When CoNiPd2Si8 (Pmmm, #47) is calculated with LAK (remark: doubtful: it includes the strain energy of another functional's geometry), the enthalpy of mixing ΔH_mix from the Pmmm end members CoNi3Si8 and CoPd3Si8 is 10.05 meV/atom.
We ran PBE+D3 on a two-dimensional (2D) nanosheet of Al3BN4 (remark: doubtful: the cell and its end members may not have kept one structure) and found that its mixing energy relative to isostructural BN and AlN sheets is 193.2 meV/atom.
We ran PBE+D3(BJ) on a two-dimensional (2D) nanosheet of 1T-HfSe2 (P-3m1, #164) (3L) and found that its electron affinity (EA) is 5.06 eV.
Measurements on LiNbO3 (R3c) find a C44 of 59.65 GPa (single crystal, 299 K), a Poisson's ratio of 0.25, a longitudinal speed of sound of 6.57 km/s (acoustic velocity for backward Brillouin scattering), a transverse speed of sound of 3600 m/s (single crystal, quasi-shear wave, about 5 deg from Z axis in Y-Z plane) and a Debye temperature of 583 K (4 to 10 K, calorimetric, niobium-rich crystal, heat capacity). We ran GGA-PBE on ferroelectric LiNbO3 (R3c, #161) and found that its elastic stiffness coefficient c44 is 47.40 GPa, its ν_VRH is 0.271, its polycrystalline longitudinal sound velocity is 6.310 km s⁻¹, its polycrystalline shear wave velocity is 3.535 km s⁻¹ and its θD^el is 528.8 K.
When BP (zinc blende, F-43m) is measured, the band gap is 2.0 eV. When BP (Fm-3m, #225) is calculated with HSE06 hybrid DFT, the calculated bandgap energy is 0.00 eV.
When zircon-type LuVO4(110) (5.0 Å thick film) is calculated with r2SCAN meta-GGA, the electron affinity (EA) is 4.49 eV.
We ran HSE06 hybrid DFT on ordered Mg0.5Zn0.5Te(100) (Pmn2_1, #31) (8.9 Å thick film) and found that its calculated lowest direct bandgap is 3.106 eV.
Measurements on bulk MoTe2 (P63/mmc) find a smallest direct gap of 1.03 eV (room-temperature photoluminescence). We ran HSE06@PBE on a two-dimensional (2D) nanosheet of alpha-MoTe2 (thickness 1 layer) and found that its calculated lowest direct bandgap is 1.663 eV.
When a neutral In vacancy (site 2 of 2) in InAlGaN3 (Pmm2) (24-atom cell, from the pure elements) is calculated with WC (remark: doubtful: it includes the strain energy of another functional's geometry), the E_form is 6.00 eV.
When ordered Ge0.5Si0.5O2(010) (Cmmm, #65) (6.1 Å thick film) is calculated with PBE+D3, the electron affinity (EA) is 5.41 eV.
We ran GGA-PBEsol on Hf5TiC6(100) (C2/m, #12) (9.7 Å thick film) and found that its electronic DOS in a window of about ±0.2 eV centered on the Fermi energy is 0.304 states/eV per atom.
We ran r2SCAN meta-GGA on Y2Al3InN6 (C2/m) and found that its formation energy is -1.20 eV atom⁻¹.